Calculated properties

DFT-PBEsol gives orthorhombic In4TeSeS2 (space group Fmm2, #42) a mean atomic volume of 26.8 Å^3/atom.
DFT-PBE predicts that orthorhombic CdSeO4 (space group Cmcm, #63) (same cell size and shape as MgSeO4) (remark: without LO-TO splitting) has an ω_max(Γ) of 923 cm⁻¹.
DFT-PBEsol predicts that orthorhombic TiLaO3 (biaxially strained by -0.75% in the (001) plane) has a strain energy E_s of 1.119 meV/atom and a direction-averaged in-plane stress σ_ip (positive for tension) of -1.880 GPa.
GFN1-xTB (tight binding) predicts that trigonal Ge5Si3 (space group P3m1, #156) (+2.4% uniaxial deformation along [1-100]) has a mean atomic volume of 23.6 Å^3/atom.
DFT-r2SCAN gives trigonal AlSc4BN6 (space group P3m1, #156) a ρ_calc of 3.350 g/cm3, a mean distance to the closest neighbouring atom of 1.905 angstrom, a unit-cell parameter a of 3.360 angstrom, a c-axis lattice parameter of 15.30 angstrom and an avg. NN distance at the Sc site (4 neighbors) of 2.063 angstrom.
SevenNet-l3i5 (machine-learned potential) predicts that Ba2ZrPbO6 (space group I4/m) has a ΔH_f of -2.48 eV atom⁻¹.
optB88-vdW predicts that monoclinic Mo2VSc (space group P2/m, #10) ((010) in-plane biaxial strain of +3%, no out-of-plane cell relaxation) has an average DOS within approximately ±0.2 eV of the Fermi level of 1.069 states/eV per atom and a Fermi velocity averaged over the Fermi surface of 3.518 10⁵ m/s.
DFT-PBE gives CdSb (space group P63/mmc) a mean atomic volume of 27.9 Å^3/atom. Experiment gives CdSb (Pbca) a volume of 28.46 Å³/atom (diffraction).
LDA (VWN) gives trigonal Bi2Mg2Ca (space group P-3m1, #164) (+3% axial strain along [0001] at fixed cross-section) a conduction-band effective mass of 0.03 mₑ.
DFT-r2SCAN predicts that ThCr2Si2-type Pd2BaAs2 has a mean atomic volume of 21.4 Å^3/atom.
optB86b-vdW gives Ag (space group Fm-3m) an incompressibility of 108 GPa. As measured, it has a bulk modulus of 102 GPa (cubic, 298 K, adiabatic).
DFT-HSE06 predicts that hexagonal AlBN2 (space group P-6m2, #187) has a calculated smallest direct gap of 3.706 eV.
DFT-r2SCAN predicts that orthorhombic Al3InP2As2 (space group Pmm2, #25) (+1.6% uniaxial deformation along [100]) has a longest As bond length in the first coordination shell of 2.604 angstrom and a mean transverse strain ε_trans of -0.410 %.
DFT-PBE gives trigonal Mo2W2TaC5 (space group P3m1, #156) (ordered P3m1 structure with 17% unlike-atom pairs) an average DOS within approximately ±0.4 eV of the Fermi level of 0.296 states/eV per atom.
DFT-PBE gives tetragonal Mn4H5 (space group P-42m, #111) (same cell size and shape as Ti4H5) a calculated bandgap energy of 0.00 eV.
PET-OMat-S (machine-learned potential) predicts that hexagonal BiInS2 (space group P-6m2, #187) (under 1.5 GPa pressure) has a mean atomic volume of 28.6 Å^3/atom.
SevenNet-l3i5 (machine-learned potential) gives cubic Mo3Fe5 (space group Im-3m, #229) (biaxially strained by +2.4% in the (111) plane) a strain energy E_s of 18.31 meV/atom and a direction-averaged in-plane stress σ_ip (positive for tension) of 9.315 GPa.
GFN1-xTB (tight binding) predicts that rhombohedral AlGa3P4 (space group R3m, #160) (under 1.5 GPa pressure) has a mean atomic volume of 21.8 Å^3/atom.
DFT-PBEsol gives rhombohedral CoCeO3 (space group R-3c, #167) a ρ_calc of 7.717 g/cm3, a mean distance to the closest neighbouring atom of 2.002 angstrom, a unit-cell parameter a of 5.442 angstrom, a c-axis lattice parameter of 12.44 angstrom and an avg. NN distance at the Ce site (9 neighbors) of 2.512 angstrom.
DFT-PBEsol predicts that ilmenite TiFeO3 (space group R-3) (+4.5% shear strain between [1-100] and [0001]) has an average DOS within approximately ±0.2 eV of the Fermi level of 0.376 states/eV per atom, a spin polarization near the Fermi level of -100 %, a largest local magnetic moment (spin contribution) of 3.534 Bohr magnetons, a strain energy E_s of 3.167 meV/atom and a shear stress τ of 2.355 GPa. Experimentally, unstrained TiFeO3 (ilmenite, R-3) has an ordered moment of 4 μB (for Fe).
PET-MAD-S 1.6 (machine-learned potential) predicts that monoclinic Nb3Ta2N5 (space group Cm, #8) has a shear modulus (VRH average) of 212.8 GPa and a Young's modulus (Voigt–Reuss–Hill average) of 509.5 GPa.
DFT-r2SCAN predicts that orthorhombic ZrTa2HfSi4 (space group Pmm2, #25) (biaxially strained by +1% in the (001) plane) has an average DOS within approximately ±0.2 eV of the Fermi level of 0.391 states/eV per atom and a direction-averaged in-plane stress σ_ip (positive for tension) of 2.040 GPa.
DFT-PBEsol predicts that cubic CuCo (space group Pm-3m, #221) has a total magnetic moment per atom of 0.72 Bohr magnetons per atom.
DFT-PBE predicts that rhombohedral GaZnPtLa (space group R3m, #160) has a ΔH_f of -0.72 eV atom⁻¹.
DFT-r2SCAN gives rhombohedral AlIn6Sb7 (space group R3, #146) (same cell size and shape as Ga6AlSb7) a calculated smallest direct gap of 1.171 eV.
DFT-PBE gives rock salt LaP a mean atomic volume of 27.7 Å^3/atom. Measurements on it find a volume of 27.34 Å³/atom (diffraction).
r2SCAN+rVV10 gives monoclinic K2Cs2NCl (space group Pm, #6) an average DOS within approximately ±0.4 eV of the Fermi level of 0.490 states/eV per atom.
WC gives trigonal InHgPt (space group P3m1, #156) (biaxially strained by -3.6% in the (0001) plane) an average DOS within approximately ±0.2 eV of the Fermi level of 0.415 states/eV per atom.
PET-OMat-S (machine-learned potential) gives orthorhombic Pd2CoTi3Ge3 (space group Amm2, #38) (remark: without LO-TO splitting) an ω_max(Γ) of 277 cm⁻¹.
PET-MAD-S 1.6 (machine-learned potential) predicts that monoclinic AlGa2InSb2As2 (space group Cm, #8) has a mean atomic volume of 27.3 Å^3/atom.
PET-MAD-S 1.6 (machine-learned potential) gives trigonal AlGa2PSb2 (space group P3m1, #156) (biaxially strained by +1.5% in the (0001) plane) a strain energy E_s of 4.333 meV/atom and a direction-averaged in-plane stress σ_ip (positive for tension) of 1.713 GPa.
HSE06@PBE gives cubic MgLi6Br8 (space group Fm-3m, #225) (same cell size and shape as Li6MgCl8) a calculated bandgap energy of 6.12 eV.